{"compound": "WC-type MoN", "space_group": "P-6m2, No. 187", "system": "-1% biaxial strain parallel to (10-10)", "method": "SevenNet-0 (machine-learned potential)", "min. optical phonon freq. at Γ (imag. as negative) [cm-1]": 225.4}
{"compound": "MnFe2", "space_group": "C2/m", "system": "-1.2% uniaxial strain along [001]", "method": "DFT-PBEsol", "lattice parameter along the a axis [Å]": 7.733, "b [Å]": 3.478, "length of lattice vector c [Å]": 2.432, "crystallographic density Dx [g/cm^3]": 8.851, "mean distance to the closest neighbouring atom [Å]": 2.421, "shortest center-to-vertex distance in the Mn coordination polyhedron [Å]": 2.432}
{"compound": "hexagonal SnGaSr", "space_group": "P63/mmc, No. 194", "observed": "volume = 27.91 Å³/atom (diffraction)", "method": "MACE-MPA-0 (machine-learned potential)", "cell volume per atom [A^3/atom]": 28}
{"compound": "rhombohedral Zr2CaPbO6", "space_group": "R3m, No. 160", "method": "DFT-PBE", "harmonic mean of the directional hole effective masses [m0]": 1.652}